DFT results

Calculations on Cr4ZrVC4 (C2/m) with PBE yield a crystal density of 6.284 g/cc, a ⟨dNN⟩ of 1.994 Å, a lattice parameter a of 13.86 Å, a unit-cell edge length b of 2.960 Å, a c-axis lattice parameter of 5.150 Å and a lattice parameter β (conventional cell) of 95.14 deg.
With PBE0@PBE, we obtain for Ca3In2As4 (Pnnm, #58) a computed band gap of 1.44 eV.
With PBEsol, we obtain for Al4Ta3C6 (R-3m, #166) (in the Al4Hf3C6 lattice) a near-Fermi-level density of states (DOS, window half-width ≈ 0.4 eV) of 0.221 states/eV per atom.
With PW91, we obtain for RuCuAl4 (I422, #97) a near-Fermi-level density of states (DOS, window half-width ≈ 0.2 eV) of 0.512 states/eV per atom.
Calculations on Sb2Te3 (R-3m, #166) (ε_biax = +0.5% in the (0001) plane) with PBE+D3(BJ) yield an atomic volume of 31.6 Å^3/atom. Experimentally, unstrained Sb2Te3 (R-3m) has a volume of 31.24 Å³/atom (diffraction).
Calculations on MgCdZn2Se4 (Pm, #6) (ε_biax = +1.6% in the (001) plane, all other strains zero) with PET-MAD-S 1.6+D3(BJ) (machine-learned potential) yield a strain energy of 4.797 meV atom⁻¹ and a mean biaxial stress (tension positive) of 1.911 GPa.
With SevenNet-l3i5+D3(BJ) (machine-learned potential), we obtain for ScTaO4 (P-4m2) an atomic volume of 10.5 Å^3/atom.
Calculations on NbSnS4 (C2/m, #12) (ε_biax = +2.4% in the (100) plane, all other strains zero) with PBE+D3(BJ) yield a ⟨dNN⟩ of 2.504 Å, a minimum first-shell coordination distance d_min of S of 2.467 Å and a longest S–X distance (X = first-shell neighbor) of 2.672 Å.